Hf<sub>2</sub>V<sub>4</sub>CN<sub>5</sub> [P3m1] was studied in HSE06, where its density of states within about 0.4 eV of the Fermi level equals 0.408 states/eV per atom.
Within r2SCAN+SOC, LuWO<sub>4</sub> [P2/c] (at 20 GPa) is found to have a density of states within about 0.4 eV of the Fermi level of 0.430 states/eV per atom.
Within r2SCAN, YNiB<sub>2</sub> [Amm2] is found to have a density of states within about 0.4 eV of the Fermi level of 0.504 states/eV per atom, a shear modulus (Hill average) of 62.58 GPa, a Young's modulus (Hill average) of 162.6 GPa, a highest zone-centre vibration of the computed cell of 1028 cm⁻¹, a Poisson's ratio (Hill average) of 0.299 and a longitudinal speed of sound in a polycrystal of 6.508 km/s.
Within LAK, L12 TiAl<sub>3</sub> [Pm-3m] is found to have a density of states within about 0.4 eV of the Fermi level of 0.518 states/eV per atom.
Within HISS+SOC, 1T-NbS<sub>2</sub> [P-3m1] is found to have a density of states within about 0.4 eV of the Fermi level of 0.432 states/eV per atom.
Within PBEsol+SOC, Ba3Fe2PbSe9 [P-3m1] is found to have a density of states within about 0.4 eV of the Fermi level of 0.783 states/eV per atom, a largest spin moment on one atom of 2.491 μB and a largest orbital moment on one atom, in size of 0.109 μB.
NbIr3 [Pm-3m] was studied in r2SCAN+D3(BJ)-ATM, where its density of states within about 0.4 eV of the Fermi level equals 0.375 states/eV per atom.
Y<sub>2</sub>ZrC<sub>3</sub> [C2/m] was studied in r2SCAN, where its density of states within about 0.4 eV of the Fermi level equals 0.612 states/eV per atom and its highest zone-centre vibration of the computed cell equals 561.3 cm⁻¹.
Measurements on unstrained MnN (theta-MnN, tetragonally distorted NaCl type, I4/mmm) find an ordered moment of 3.3 μB (for Mn, 300 K, neutron powder diffraction). theta-MnN [I4/mmm] (ε<sub>biax</sub> = +2.4% in the (001) plane) was studied in WC, where its density of states within about 0.4 eV of the Fermi level equals 0.425 states/eV per atom and its largest spin moment on one atom equals 3.148 μB.
Within r2SCAN, Pb<sub>9</sub>Te<sub>2</sub>Se [C2/m] is found to have a density of states within about 0.4 eV of the Fermi level of 0.489 states/eV per atom.
ZnAg<sub>3</sub>Zr<sub>4</sub>Bi<sub>4</sub> [I4mm] (with the lattice vectors of Mg<sub>3</sub>ZnZr<sub>4</sub>Bi<sub>4</sub>) was studied in r2SCAN+SOC, where its density of states within about 0.4 eV of the Fermi level equals 0.747 states/eV per atom.
Within HSE06, Mg<sub>2</sub>LaYNi<sub>4</sub>Ga<sub>4</sub> [C2/m] is found to have a density of states within about 0.4 eV of the Fermi level of 0.438 states/eV per atom and an energy of mixing from MgLaNi2Ga2 and MgYNi2Ga2 in the P-3m1 structure of 4.289 meV/atom.